First-principles data

Formula & Symmetry & System & measured & Functional & Remark & Result \\
\hline
ZnGeO3 & Pnma & - & - & r2SCAN meta-GGA & - & volume per atom 9.3 Å³/atom \\
CdAlAsSe & R3m & (11-20) surface & - & HSE06, as a correction to r²SCAN+rVV10 & - & ionisation energy calculated with HSE06 5.93 eV; EA (HSE06) 3.77 eV \\
CsSb & P212121 & (011) surface & - & the study of adsorption in HSE06 (starting from r²SCAN+rVV10's structures) & - & ΔE_ads(CO) at the HSE06 level -0.14 eV \\
yttrium arsenide (Y4As3) & R-3m, #166 & (01-15) surface plane & - & r2SCAN meta-GGA & - & vacuum work function 3.39 eV \\
potassium silver niobium sulfide (K2AgNbS4) & Fddd, #70 & - & - & r2SCAN meta-GGA & - & optical dielectric constant calculated with r2SCAN 4.06 \\
zinc oxide (ZnO) & - & - & ZnO (P63mc): saturation moment per atom = 0.0045 μB (298 K, defect-induced magnetism, 480 nm thick film, maximum versus thickness; bulk is diamagnetic, SQUID magnetometry) & r²SCANh & - & magnetization M 0.00 Bohr magnetons per atom \\
Zr3GeO8 & I-42m & no spin & - & r2SCAN meta-GGA & - & crystal density 5.96 g/cc; E_coh per atom 6.89 eV per atom \\
ordered Ge0.75Si0.25Te & Pmn2_1, #31 & - & - & HSE06 with spin-orbit coupling where it matters, averaged at 300 K, over all directions & - & average hole effective mass (HSE06) 0.07 mₑ \\
gallium bismuth arsenide (Ga4BiAs3) & P-43m, #215 & - & - & HSE06+D3 & - & magnetization M 0.00 Bohr magnetons per atom \\
V4W3 intermetallic & I4/mmm, #139 & (107) surface plane & - & r2SCAN meta-GGA & - & vacuum work function 4.86 eV \\
silver zinc gallium selenide (AgZn2GaSe4) & I-42m, #121 & - & - & HSE06+D3 & - & magnetization M 0.00 Bohr magnetons per atom \\
lanthanum thallium oxide (La3TlO) & Pm-3m, #221 & - & - & HSE06 hybrid DFT & - & theoretical bandgap 0.00 eV \\
VLuO3 perovskite & - & (100) surface plane & - & r²SCAN+U & - & surface energy σ 1.59 J/m^2 \\
lithium lanthanum arsenide (Li3LaAs2) & P-3m1, #164 & - & - & HSE06+D3 & - & theoretical bandgap 0.70 eV \\
Ga16Bi8TeS31 & P1, #1 & - & - & r²SCANh & - & theoretical bandgap 3.24 eV \\
Hf5Co2Te2 & Cmcm & - & - & r2SCAN meta-GGA & - & equilibrium crystal shape (ECS) elongation 1.26; ECS flatness 1.76; percentage of total facet area from the dominant form in the equilibrium morphology 50 %; ⟨γ⟩_Wulff 0.963 J/m^2; energy of formation of a 5 nm nanocrystal -0.342 eV per atom; ECS sphericity 0.80 \\
LiAsO3 & C2/c, #15 & (100) surface plane & - & r²SCAN+rVV10 & about 2.0 eV more on a face of like energy & CBM depth below vacuum (semi-local functional) 2.43 eV; ionization energy (IE) calculated with a semilocal XC functional 6.45 eV \\
Sc3SiN & P4/mbm & - & - & r2SCAN meta-GGA & - & {001} Wulff area fraction 14.2 % \\
CdZn7Se8 & F-43m & - & - & r2SCAN meta-GGA & - & bulk elastic modulus 63 GPa \\
barium hafnium nitride (BaHfN2) & P4/nmm, #129 & - & band gap = 2.17 eV (polycrystal, optical absorption edge) & HSE06 hybrid DFT & - & theoretical bandgap 2.28 eV \\
tungsten nickel phosphide (WNiP8) & P-31c, #163 & - & - & r2SCAN meta-GGA & - & E_form -0.27 eV per atom \\
titanium tin oxide (Ti3Sn2O10) & Cmm2, #35 & - & - & r2SCAN meta-GGA & - & optical dielectric constant calculated with r2SCAN 5.60 \\
Al3AgAs2Te2 & P-4m2, #115 & - & - & r2SCAN meta-GGA & - & bulk elastic modulus 60 GPa \\
La2Cu5Ga3 intermetallic & Ibam, #72 & - & - & r2SCAN meta-GGA & - & crystal density 7.42 g/cc; E_hull (compound itself excluded from the hull) 50 meV atom⁻¹; E_coh per atom 3.95 eV per atom; Fermi-level density of states 0.72 per eV per atom \\
lithium molybdenum oxide (Li12Mo5O17) & P-1, #2 & - & - & HSE06 hybrid DFT & - & theoretical Eg (direct) 1.09 eV \\
lanthanum nickel silicide (La3Ni3Si7) & Amm2, #38 & (106) surface plane, ISPIN = 1 & - & r2SCAN meta-GGA & - & surface energy σ 1.38 J/m^2 \\
ordered Cd0.25Zn0.75O & I-42m, #121 & - & - & HSE06 hybrid DFT & - & volume per atom 12.9 Å³/atom \\
cesium terbium zinc selenide (CsTbZnSe3) & Cmcm, #63 & atoms: as cut & - & G₀W₀@r²SCAN & 4f levels left out & theoretical Eg^G₀W₀ 3.79 eV \\
CdI2-type HfS2 & - & - & - & rev-vdW-DF2 & - & E_form -1.64 eV per atom \\
palladium silicide (Pd13Si2) & P-1, #2 & (11-2) surface plane & - & BEEF-vdW, on RPBE's structures & - & H adsorption energy (BEEF-vdW) -0.41 eV; O adsorption energy (BEEF-vdW) 0.47 eV; ΔE_H* − ΔE_O* from BEEF-vdW -0.88 eV \\
rocksalt GdN & - & - & saturation moment per atom = 3.5 μB; GdN (Fm-3m): ordered moment = 7 μB (film, 79.4 nm, for Gd, SQUID saturation magnetisation) & r²SCAN+rVV10 & - & largest atom-resolved magnetic moment 6.92 Bohr magnetons; magnetization 2.68 T; absolute value of the spin polarization at EF 100 %; energy of the lowest non-ferromagnetic order relative to the ferromagnetic state 11 meV per magnetic atom \\
scheelite-type CaSeO4 & - & - & - & HSE06 (on a learned potential's structures, which DFT didn't relax again where its forces were small, with any size correction from that potential's own relaxations, and in HSE06's lattice) & - & HSE06 migration barrier of interstitial Cu along the lowest-energy path 0.998 eV \\